Simulation summary

crystal	symmetry	case	method	remark	result	measured
beta-tungsten monoboride	Cmcm	5 GPa	GGA-PBE	-	density of states within about 0.2 eV of the Fermi energy 0.393 states/eV per atom; mean Fermi speed 6.773 10⁵ m/s	-
TaSbO₅	I4mm	-	AM05	doubtful: it includes the strain energy of another functional's geometry	formation energy from the elements -1.7 eV atom⁻¹	-
Zr₄Ti₂NbN₇	R-3m	-	MACE-MPA-0 (machine-learned potential)	-	elastic stiffness constant C44 154.8 GPa; Poisson's ratio (Hill) 0.293; polycrystalline P-wave velocity 7.918 km s⁻¹; polycrystalline shear wave velocity 4.282 km s⁻¹; Debye temperature from elastic wave velocities 634.6 K	-
ScGe2SbS5	P3m1	-	GW (G0W0@PBE)	-	theoretical Eg (direct) 1.032 eV	-
CoS₂O₅	C2/c	-	PBE+U	-	theoretical band gap on the k-point mesh, which may exceed the true gap (0 if below 0.1 eV) 2.38 eV	-
Zr₂GeO₆	P-3m1	-	r²SCAN	-	direction-averaged hole mass mh (harmonic mean) 1.105 m₀	-
WMoS₂Se₂	P-6m2	-3% (0001) biaxial strain	HSE	-	theoretical energy gap 1.2 eV	WMoS2Se2 (alloy, P63/mmc): optical gap 1.74 eV (nanostructure, UV-Vis absorbance)
PtCoNi₂Si₄	Pm	at the lattice parameters of PtPdNi₂Si₄	GGA-PBEsol	-	average nearest-neighbor distance ⟨dNN⟩ 2.322 angstrom; ⟨dNN⟩ (Co site, 10-fold coordination) 2.550 angstrom	-
Li₂CeAs₂	P-3m1	-	GGA-PBE	-	formation energy from the elements -1.0 eV atom⁻¹	-
Ba₃SrSi₈	Cmmm	-	PW91	-	theoretical energy gap 0.0 eV	-
Hf2SnS3Se3	-	sheet, -1.5% biaxial strain in its plane	r²SCAN	-	electron band mass 0.37 m₀	-
InGaPSb	R3m	-	GGA-PBEsol	-	density of states within about 0.2 eV of the Fermi energy 0.157 states/eV per atom; mean Fermi speed 3.676 10⁵ m/s	-